Simulation summary

Q: What does r²SCAN give for beta-gallium monosulfide?
A: The atomic volume is 22.5 Å3/atom.
Experimentally, it has a volume of 21.57 Å³/atom (diffraction).

Q: What does r²SCAN+D4 give for rocksalt calcium monoselenide?
A: The bulk modulus is 53 GPa.
As measured, it has a bulk modulus of 51 GPa (equation of state).

Q: What does GGA-PBEsol give for FeB-type HfSi (space group Pnma)?
A: The atomic volume is 16.7 Å3/atom.
In experiments on HfSi (Pnma), the volume is 16.97 Å³/atom (diffraction).

Q: What does MS2 give for iridium(IV) selenide (space group Pnma)?
A: The atomic volume is 19.4 Å3/atom.
When it is measured, the volume is 19.35 Å³/atom (diffraction).

Q: What does HSE give for Mn4Nb2O9 (space group P-3c1)?
A: The Mn spin magnetic moment m$_{s}$ is 4.22 μ_B.
Experimentally, it has an ordered moment of 5 μB (ordered corundum, for Mn).

Task: estimate the DFT-LDA result for pyrite-type manganese ditelluride (space group Pa$\bar{3}$).
Answer: Mn spin magnetic moment m$_{s}$ 1.73 μ_B
Experiment gives it an ordered moment of 4.28 μB (for Mn, 4 K, neutron diffraction).

Task: estimate the B3LYP result for barium magnesium tetrafluoride (space group Cmc2$_{1}$).
Answer: atomic volume 15.1 Å3/atom
Experiment gives BaMgF4 (Cmc21) a volume of 14.50 Å³/atom (200 K, diffraction).

Task: estimate the MS2 result for cubic gallium monoarsenide.
Answer: long-wavelength transverse optical (TO) phonon frequency 268 cm⁻¹
Experiment gives it a zone-centre TO phonon of 273 cm⁻¹ (zinc blende, infrared lattice spectra).